Calculated properties

Task: estimate the DFT (r2SCAN) result for WC-type niobium nitride (under uniaxial strain of +2% in the [11$\bar{2}$0] direction).
Answer: volume per atom 11.0 Å³ per atom
Experiment gives unstrained NbN (P-6m2) a volume of 10.44 Å³/atom (diffraction).

Task: estimate the DFT (PBEsol) result for cubic AlIn$_{3}$P$_{4}$ (P$\bar{4}$3m, cubic).
Answer: volume per atom 24.0 Å³ per atom

Task: estimate the PET-MAD-S 1.6 (machine-learned potential) result for α-Zr$_{2}$N$_{2}$S (-1% (0001) biaxial strain).
Answer: volume per atom 14.4 Å³ per atom
Experimentally, unstrained Zr2N2S (P-3m1) has a volume of 14.43 Å³/atom (diffraction).

Task: estimate the DFT (PBEsol) result for cubic diamond (carbon) (-2% (001) biaxial strain).
Answer: volume per atom 5.4 Å³ per atom
In the lab, unstrained C (Fd-3m) shows a volume of 5.67 Å³/atom (diffraction).

Q: What does DFT (PBEsol) give for cubic Al (aluminum) (Fm$\bar{3}$m, cubic) (under an applied pressure of 3 GPa)?
A: The volume per atom is 15.6 Å³ per atom.
Experimentally, Al (Fm-3m) at ambient pressure has a volume of 16.41 Å³/atom (diffraction).

Q: What does DFT (LDA) give for BaSr3N2Br2 (Pm)?
A: The volume per atom is 24.1 Å³ per atom.

Q: What does PET-OMat-S+D3(BJ) (machine-learned potential) give for trigonal Al$_{2}$GaN$_{3}$ (P$\bar{3}$m1, trigonal)?
A: The volume per atom is 8.6 Å³ per atom.

Task: estimate the optB88-vdW result for Sc3BTl (Pm-3m).
Answer: volume per atom 20.4 Å³ per atom
Measurements on it find a volume of 18.47 Å³/atom (diffraction).